DFT results

HfSi4C5 [I-4], on the lattice of GeSi4C5
functional: GFN1-xTB (tight binding)
computed band gap: 1.78 eV

In2AsN [P-4m2], -3% biaxial strain in the (001) plane
functional: DFT-PBEsol
computed band gap: 0.00 eV

WReSe4 [P-6m2], at 3 GPa
functional: DFT-r2SCAN
computed band gap: 0.00 eV

Mg4Se3Te [P3m1]
functional: DFT-HSE06
computed band gap: 2.58 eV

BaSnZr2O6 [Pmm2], +1% biaxial strain parallel to (001), zero out-of-plane strain
functional: DFT-r2SCAN
computed band gap: 3.12 eV

NaAg3I4 [P-43m], -1.5% isotropic strain within the (001) plane
functional: GFN1-xTB (tight binding)
computed band gap: 2.87 eV

6H-silicon carbide, initial symmetry P63mc
functional: DFT-r2SCAN
computed band gap: 2.39 eV
experiment: band gap = 3.03 eV (6H)

Sc4Ga3BN8 [Pm], at 6 GPa
functional: DFT-HSE06
computed band gap: 3.08 eV

ordered Mo0.25W0.75Se1.5Te0.5, 2D sheet, +2% in-plane uniaxial strain perpendicular to the shortest lattice vector
functional: HSE06@PBE
computed band gap: 1.82 eV

CsGeI2Br [Pmmm]
functional: PW91
computed band gap: 1.61 eV

YNbO4 (yttrium niobate) [P-4m2]
functional: HSEsol
computed band gap: 3.04 eV
experiment: YNbO4 (C2/c): band gap = 4.1 eV

ordered ZrS1.5Se0.5, 2D sheet
functional: DFT-PBEsol
computed band gap: 0.90 eV

Ca2Sn2O5Te [I422], under 2 GPa pressure
functional: DFT-PBEsol
computed band gap: 0.00 eV

Hf2ZrS6 [P-3m1]
functional: HSE06@PBE
computed band gap: 1.89 eV

ordered Cd0.5Zn0.5SiO3 [R3], +4.5% isotropic strain within the (0001) plane
functional: GW (G0W0 from PBE)
computed band gap: 4.27 eV

wurtzite magnesium telluride, -2% isotropic strain within the (11-20) plane
functional: HSE03
computed band gap: 3.06 eV
experiment: unstrained MgTe (β, wurtzite, P63mc): band gap = 3.49 eV (direct)

PbO (lead(II) oxide), 2D sheet, both in-plane lattice constants changed by +1%
functional: HSE06@PBE
computed band gap: 3.77 eV

In3GaSb2As2 [R3m]
functional: vdW-DF-C09
computed band gap: 0.00 eV

1T-zirconium diselenide [P-3m1], fixed SnSe2 cell
functional: DFT-HSE06
computed band gap: 0.83 eV
experiment: unstrained ZrSe2 (C6 (CdI2 type), P-3m1): optical gap = 1.2 eV (298 K)

CoFeB [Ima2]
functional: AM05
computed band gap: 0.00 eV

MoSe2 (molybdenum diselenide) [R3m], fixed MoS2 cell
functional: GW (G0W0 from PBE)
computed band gap: 0.80 eV
experiment: MoSe2 (3-layer polytype, R3m): optical gap = 1.4 eV (nanostructure, 2 layers, 4 K, photoluminescence)

Pd3As [I-4], +1% isotropic strain within the (001) plane
functional: DFT-PBE
computed band gap: 0.00 eV

Cu4In3ScO8 [C2/m]
functional: DFT (LDA)
computed band gap: 0.69 eV

LaCd3 [Fm-3m], under 3 GPa pressure
functional: DFT (LDA)
computed band gap: 0.00 eV

ordered Zn0.5Cd0.5O [Cm], -1% isotropic strain within the (010) plane
functional: RPBE
computed band gap: 0.23 eV

AuBSe2 [P3m1]
functional: WC
computed band gap: 0.00 eV

Mn2GeMoO7 [Cm], -3% biaxial strain in the (001) plane
functional: DFT-PBEsol
remark: doubtful
computed band gap: 0.50 eV

ordered CaS0.5Te0.5 [P-6m2]
functional: optB88-vdW
computed band gap: 2.32 eV

GeC (germanium carbide) [Cm], under uniaxial strain of +2.4% in the [010] direction, other dimensions fixed
functional: GFN1-xTB (tight binding)
computed band gap: 0.00 eV

CrOCl (chromium(III) oxychloride), 2D sheet
functional: DFT-HSE06
computed band gap: 3.45 eV

ordered Ge0.25Si0.75 [Cm], uniaxial [100] strain of +0.75%
functional: GFN1-xTB (tight binding)
computed band gap: 0.44 eV

MgI2 [R-3m], -2.4% biaxial strain in the (0001) plane
functional: mBJ
computed band gap: 4.13 eV